Task: estimate the LDA result for TaGeSi (space group Cm) (on the lattice of WGeSi).
Answer: density of states within about 0.2 eV of the Fermi level 0.245 states/eV per atom

When CoSi2 (Fm-3m) is measured, the formation enthalpy is -24.6 kcal/mol (298 K).
Q: What does PBE give for fluorite-type CoSi2 (remark: doubtful: it includes the strain energy of another functional's geometry)?
A: The formation energy is -0.44 eV/atom.

Q: What does PET-MAD-S 1.6 (machine-learned potential) give for a 2D sheet of HfSn2S4Se2 (+1.2% biaxial strain in its plane)?
A: The energy relative to the unstrained cell is 3.093 meV/atom and the mean in-plane stress, positive in tension is 1.011 N/m.

Q: What does PBEsol give for alpha-Ge3N4 (at 8 GPa)?
A: The calculated smallest direct gap is 2.648 eV.

Task: estimate the Stillinger-Weber (force field) result for wurtzite CdS (space group P63mc) (+2.25% shear strain between [0001] and [1-100]).
Answer: lowest optical phonon at the zone centre (negative if imaginary) 96.27 cm⁻¹

Task: estimate the PBE result for Cd3SeTe2 (space group P3m1, No. 156) (P3m1 order with 17% unlike pairs).
Answer: calculated smallest direct gap 0.240 eV

Measurements on SiC (P63mc) find a volume of 10.36 Å³/atom (6-layer polytype, diffraction).
Task: estimate the SevenNet-l3i5 (machine-learned potential) result for 6H-SiC (space group P63mc, No. 186) (started as P63mc).
Answer: volume 10.5 Å³/atom

Task: estimate the PBEsol result for PtNi (space group R-3m, No. 166).
Answer: volume 13.0 Å³/atom